BaSrTiS4 (I4mm), on the lattice of BaSrZrS4 by r2SCAN → calculated electronic band gap 0.24 eV
hcp Cd (P63/mmc), at 3 GPa by r2SCAN → calculated electronic band gap 0.00 eV; vs expt.: Cd (P63/mmc) at ambient pressure: band gap 0 eV (a metal, no gap)